## ordered Mg0.5Zn0.5O (Pmn21, no. 31), (100)-oriented surface, 5.0 Å thick film
DFT-PBE results
mean nearest-neighbor separation: 1.922 Å
slab thickness d between the centres of the outermost atoms: 3.314 Å
separation of the closest pair of atoms: 1.892 Å

## Ca2GaTaO6 (I4/m)
DFT (LDA) results
average volume per atom: 11.2 A^3/atom

## MoGeSi (Pmn21), (100) surface, 6.8 Å film
DFT (LDA) results
remark: doubtful: it includes the strain energy of another functional's geometry
specific surface energy: 2.36 J/m^2

## Ag-Ga compound Ag3Ga (R-3m, no. 166)
DFT-PBEsol results
D(E) averaged from about 0.4 eV below to about 0.4 eV above E_F: 0.321 states/eV per atom

## MnFe2Co (P4mm), (110) surface, 3.9 Å film
PET-OMat-S (machine-learned potential) results
specific surface energy: 2.45 J/m^2

## cesium tantalum chloride (Cs2TaCl6) (Fm-3m, no. 225)
DFT-PBE results
calculated energy gap: 0.00 eV

## zinc metasilicate (ZnSiO3) (R32, no. 155), V_Si⁰ defect, 40-atom cell, chemical potentials of the pure elements
DFT (LDA) results
remark: doubtful: it includes the strain energy of another functional's geometry
ΔE_f: 11.45 eV

## LiInAsCl (R3m, no. 160), (11-20)-oriented surface, 8.4 Å thick film
DFT-PBEsol results
calculated minimum direct energy gap: 1.575 eV

## indium aluminum nitride (In2AlN3) (Cmc21, no. 36)
DFT (LDA) results
calculated largest eigenvalue gap in the neighborhood of the Fermi level: 1.011 eV
calculated energy separation between the highest filled and lowest empty states: 1.011 eV

## iron platinum silicide (Fe6PtSi) (P4/mmm, no. 123)
DFT-PBE results
average volume per atom: 12.1 A^3/atom

## cuprous oxide (Cu2O) (Pn-3m, no. 224), (111)-oriented surface, 7.4 Å thick film
hybrid DFT (HSE06) results
valence band maximum below the vacuum level: 5.79 eV
experiment: ionisation energy = 5.62 eV (cuprite, simple cubic, (111) face, 300 K, photoemission with 6 eV laser light)

## Al3As2Sb (Imm2), (100) surface, 6.2 Å film
DFT-PBE results
remark: doubtful: it includes the strain energy of another functional's geometry
specific surface energy: 0.69 J/m^2

## palladium (Pd) (Fm-3m, no. 225), (001)-oriented surface, 5.9 Å thick film
DFT (r2SCAN) results
specific surface energy: 1.76 J/m^2
experiment: Pd (fcc, Fm-3m): mean surface energy = 2.1 J/m²

## Co-Ti compound CoTi (Pm-3m, no. 221)
DFT (r2SCAN) results
remark: doubtful: it includes the strain energy of another functional's geometry
ΔH_f: -0.27 eV/atom
experiment: formation enthalpy = -82.6 kJ/mol (298 K, direct synthesis calorimetry)

## Co2B (I4/mcm), (101) surface, 4.8 Å film
DFT-PBEsol results
electron work function: 4.89 eV

## vanadium manganese oxide (VMnO3) (R32, no. 155)
PBE+U results
maximum spin magnetic moment on a single atom: 4.167 μB